First-principles data

Crystal, Symmetry, System, Functional, Average volume per atom [Å3/atom], lab value
In6WO12, R-3, no spin, DFT-r2SCAN, 12.3, In6WO12 (R-3): volume = 12.19 Å³/atom (diffraction)
BiSc6Te4, Cmcm, -, DFT-r2SCAN, 26.1, -
Zn8Te7S, F-43m, -, r²SCAN+rVV10, 26.9, -
SrY2Si3O10, P-1, -, DFT-r2SCAN, 12.9, volume = 12.83 Å³/atom (diffraction)
Ti2V4O9, P-1, -, r²SCAN+U, 10.3, -
popovite (Cu5O2(AsO4)2), -, -, r²SCAN+U+rVV10, 11.3, -
KNa3WO5, C2/m, -, r²SCANh, 14.5, volume = 15.13 Å³/atom (diffraction)
K2NiH5, P4/mmm, -, DFT-r2SCAN, 14.3, -
AgZnGaTe3, Cm, -, r²SCAN+rVV10, 29.6, -
Sr3Cu4Ge4, Immm, -, DFT-r2SCAN, 20.2, -
BaThTe4, C2/m, -, r²SCAN+rVV10, 35.3, -
Ca2(Se2O5)(SeO3), P-1, -, DFT-r2SCAN, 15.1, -
BaSrMgTeO6, P4/nmm, -, DFT-r2SCAN, 12.9, -
calcite-type GaBO3, R-3c, -, DFT-r2SCAN, 8.6, "volume = 8.53 Å³/atom (100 K, diffraction)"
Na4BaSb2, R-3m, -, r²SCAN+rVV10, 31.1, -
GdAlF6, Fm-3m, -, DFT-r2SCAN, 16.3, -
BaLa3MgAlO8, Amm2, -, DFT-HSE06, 13.5, -
Nb5Ge3, I4/mcm, -, DFT-r2SCAN, 16.8, -
Ca3Fe3(AsO4)4, P2_1/c, -, r²SCAN+U, 13.7, -
CrGa4, Pnnm, -, DFT-r2SCAN, 17.6, -
Al8Sb7P, F-43m, -, DFT-HSE06, 28.1, -
ZrTaSb, Pnma, -, DFT-r2SCAN, 20.8, -
tetragonal Ru2Si3, -, -, DFT-HSE06, 13.5, volume = 13.47 Å³/atom (diffraction)
scheelite-type YVO4, I4_1/a, -, DFT-r2SCAN, 11.8, YVO4 (I41/amd): volume = 13.28 Å³/atom (diffraction)